Compound, Space group, System, lab value, Method, Remark, Result
rhombohedral InSe, -, "Li_In center (site 1 of 2), 7.14% Li-doped", "undoped InSe (γ, R3m): band gap 1.25 eV (single crystal, 298 K, PL peak energy, exfoliated multilayer flake about 20 nm thick, photoluminescence)", TASK, -, calculated widest DOS gap near the Fermi level E_F 0.861 eV; calculated highest occupied to lowest unoccupied eigenvalue gap 0.000 eV
15R-SiC, R3m, "Mn substituting for Si (site 2 of 5), 1 in 20", "undoped SiC (15R, R3m): band gap 3.0 eV (indirect)", HSE, doubtful, calculated widest DOS gap near the Fermi level E_F 0.409 eV
ZrHf2S2Se4, "P-3m1, trigonal", "Ta_Zr center, 1 of 4 replaced", -, HSE06+D3(BJ), -, calculated widest DOS gap near the Fermi level E_F 0.203 eV; calculated highest occupied to lowest unoccupied eigenvalue gap 0.000 eV
SnCs2Cl4Br2, "I4/mmm, tetragonal", "neutral Cu_i center, 36-atom supercell", -, HSE, -, calculated widest DOS gap near the Fermi level E_F 1.805 eV; calculated highest occupied to lowest unoccupied eigenvalue gap 0.000 eV
VLi2F6, "P42/mnm, tetragonal", "neutral Vac_Li center, 36-atom supercell", -, HSE, doubtful: the result may owe much to the strain of another method's geometry, calculated widest DOS gap near the Fermi level E_F 2.183 eV; calculated highest occupied to lowest unoccupied eigenvalue gap 0.511 eV
WSSe, "Pmma, orthorhombic", -, "WSSe (P3m1): optical gap 1.84 eV (film, 1 layer, photoluminescence band centre)", HSE06+D3(BJ), -, calculated widest DOS gap near the Fermi level E_F 1.416 eV; calculated highest occupied to lowest unoccupied eigenvalue gap 1.416 eV
In2Ge2O7, "Fd-3m, cubic", "Si_Ge center, 1 of 8 replaced", undoped In2Ge2O7 (C2/m): band gap 4.43 eV, HSE, -, calculated widest DOS gap near the Fermi level E_F 3.115 eV; calculated highest occupied to lowest unoccupied eigenvalue gap 3.115 eV
NiCdRb2F6, "Fm-3m, cubic", "neutral V_Ni center, 40-atom supercell", -, r²SCAN, not the ground state; doubtful, calculated widest DOS gap near the Fermi level E_F 2.108 eV
ordered KCaP0.5As0.5, "P4mm, tetragonal", "Ge_As center, 1 of 4 replaced", -, WC, -, calculated widest DOS gap near the Fermi level E_F 0.897 eV; calculated highest occupied to lowest unoccupied eigenvalue gap 0.000 eV
Y2SrO4, "Cmcm, orthorhombic", "Na_Sr center, 10% Na-doped", undoped Y2SrO4 (Pnma): band gap 6.1 eV (vacuum-ultraviolet reflectance), HSE, doubtful: the cell isn't fully relaxed, calculated widest DOS gap near the Fermi level E_F 4.522 eV; calculated highest occupied to lowest unoccupied eigenvalue gap 0.000 eV; total spin magnetic moment of the cell 1 Bohr magnetons; maximum local spin moment 0.106 Bohr magnetons
TaIrSi, F-43m, "Ge substituting for Si, 1 in 16", -, evGW0@r2SCAN, -, calculated widest DOS gap near the Fermi level E_F 1.273 eV; calculated highest occupied to lowest unoccupied eigenvalue gap 1.273 eV
CoSr2Ge2O7, "P-421m, tetragonal", -, -, GGA-PBEsol, -, calculated widest DOS gap near the Fermi level E_F 0.757 eV; calculated highest occupied to lowest unoccupied eigenvalue gap 0.440 eV
SiO2, "P212121, orthorhombic", "Pt_Si center (site 1 of 2), 6.25% Pt-doped", "undoped SiO2 (amorphous, fused silica): band gap 9.0 eV (298 K)", HSE, -, calculated widest DOS gap near the Fermi level E_F 2.496 eV; calculated highest occupied to lowest unoccupied eigenvalue gap 2.073 eV; total spin magnetic moment of the cell 2 Bohr magnetons; maximum local spin moment 0.797 Bohr magnetons
Pb2CaBr6, -, two-dimensional crystal, -, LDA, -, calculated widest DOS gap near the Fermi level E_F 3.019 eV; calculated highest occupied to lowest unoccupied eigenvalue gap 3.019 eV
ordered Mg0.4Cd0.4Hg0.2S, "P1, triclinic", -, -, HSE, -, calculated widest DOS gap near the Fermi level E_F 2.348 eV; calculated highest occupied to lowest unoccupied eigenvalue gap 2.348 eV
chalcopyrite CdGeP2, -, "Co_Cd center, 1 of 10 replaced", undoped CdGeP2 (I-42d): band gap 1.8 eV (0 K), r²SCAN, -, calculated widest DOS gap near the Fermi level E_F 0.637 eV; calculated highest occupied to lowest unoccupied eigenvalue gap 0.637 eV
GaS, "R-3m, rhombohedral", -, "GaS (3-layer polytype, R-3m): band gap 2.55 eV (film, room-temperature photoluminescence)", DD-r2SCANH, -, calculated widest DOS gap near the Fermi level E_F 2.883 eV; calculated highest occupied to lowest unoccupied eigenvalue gap 2.883 eV
SnGe6, "P-1, triclinic", "Si_Sn center, 1 of 4 replaced", -, HISS+SOC, -, calculated widest DOS gap near the Fermi level E_F 0.690 eV; calculated highest occupied to lowest unoccupied eigenvalue gap 0.690 eV
HfCr2CaO6, "R3, rhombohedral", "Ni_Cr center (site 1 of 2), 1 of 8 replaced", -, HSE, doubtful, calculated widest DOS gap near the Fermi level E_F 3.691 eV; calculated highest occupied to lowest unoccupied eigenvalue gap 0.000 eV; total spin magnetic moment of the cell 4 Bohr magnetons; maximum local spin moment 2.818 Bohr magnetons
GaIn2Se3, "C2/m, monoclinic", -, -, PBEsol+D3(BJ), -, calculated widest DOS gap near the Fermi level E_F 0.916 eV; calculated highest occupied to lowest unoccupied eigenvalue gap 0.916 eV
ordered HfS0.25Se1.5Te0.25, "Cm, monoclinic", -, -, HSE06+D3(BJ), -, calculated widest DOS gap near the Fermi level E_F 0.755 eV; calculated highest occupied to lowest unoccupied eigenvalue gap 0.755 eV
Ti3Ba4O10, "Fmm2, orthorhombic", "Hf_Ti center (site 1 of 2), 1 of 6 replaced", -, GGA-PBEsol, -, calculated widest DOS gap near the Fermi level E_F 2.282 eV; calculated highest occupied to lowest unoccupied eigenvalue gap 2.282 eV
Mo3S2Se4, -, "neutral V_Mo center (next to 1 S and 5 Se) in a sheet, 27-atom supercell", -, HISS, -, calculated widest DOS gap near the Fermi level E_F 0.696 eV; calculated highest occupied to lowest unoccupied eigenvalue gap 0.696 eV
TaTlF6, "R-3, rhombohedral", "Cd_Tl center, 1 of 4 replaced", -, TASK, -, calculated widest DOS gap near the Fermi level E_F 3.468 eV; calculated highest occupied to lowest unoccupied eigenvalue gap 2.115 eV